Computed values

Sr3AsN in Pnma / r2SCAN+rVV10 / net magnetization: 0.00 μB/atom
neodymium platinum boride NdPt3B in P4mm / r2SCAN meta-GGA (remark: 4f moments left out) / net magnetization: 0.00 μB/atom
barium palladium fluoride Ba2PdF6 in Cmce / r2SCAN+rVV10 / net magnetization: 0.00 μB/atom
Sr4CuGaSi2 in Amm2 / r2SCAN+rVV10 / net magnetization: 0.10 μB/atom
Cd3PCl3 in Pm-3m / r2SCAN+rVV10 / net magnetization: 0.00 μB/atom
europium zinc arsenide EuZn2As2 in P-3m1 / r2SCAN+rVV10 (remark: the magnetic order is undecided) / net magnetization: 1.40 μB/atom; vs expt.: saturation moment per atom 1.4 μB (trigonal, single crystal, 2 K, VSM magnetization)
hafnium niobium sulfide HfNbS in P4/nmm / r2SCAN+rVV10 / net magnetization: 0.00 μB/atom
ZrCu2GeS4 in C2/m / r2SCAN meta-GGA / net magnetization: 0.00 μB/atom
Gd-Sc-Pd-Ag compound Gd3Sc3Pd2Ag in P-62m / DFT (PBE) / net magnetization: 2.53 μB/atom
lanthanum manganese oxide LaMn2O6 in P-31m / r2SCAN+U / net magnetization: 0.56 μB/atom
thorium platinum boride ThPt3B2 in P6/mmm / r2SCAN+rVV10 / net magnetization: 0.00 μB/atom
osmium thallium phosphide Os2TlP2 in I4/mmm / r2SCAN+rVV10 / net magnetization: 0.00 μB/atom
spinel cadmium aluminate / r2SCAN meta-GGA / net magnetization: 0.00 μB/atom
Ru6SiP2 in P-62m / r2SCAN meta-GGA / net magnetization: 0.19 μB/atom
LaThN2 in I41/amd / r2SCAN meta-GGA / net magnetization: 0.00 μB/atom
Ra3Ir4Sn4 in I-43m / r2SCAN+rVV10 / net magnetization: 0.00 μB/atom
AlB2-type TiB2 in P6/mmm / r2SCAN meta-GGA / net magnetization: 0.00 μB/atom
palladium antimonide Pd3Sb in Fm-3m / r2SCAN meta-GGA / net magnetization: 0.00 μB/atom
cesium potassium hydride Cs2KH3 in P4/mmm / r2SCAN+rVV10 / net magnetization: 0.00 μB/atom
MgSO4 in Cmcm / r2SCAN meta-GGA / net magnetization: 0.00 μB/atom
Hg5Bi2Si4F36 in P-3m1 / HSE06+D3 / net magnetization: 0.00 μB/atom
rubidium thorium fluoride Rb2ThF6 in Immm / r2SCAN meta-GGA / net magnetization: 0.00 μB/atom
Pa-Ni-In-Bi compound Pa2NiIn4Bi2 in I4/mmm / r2SCAN meta-GGA / net magnetization: 0.00 μB/atom
actinium rhodium phosphide Ac4Rh3P in Pm-3m / r2SCAN+rVV10 / net magnetization: 0.00 μB/atom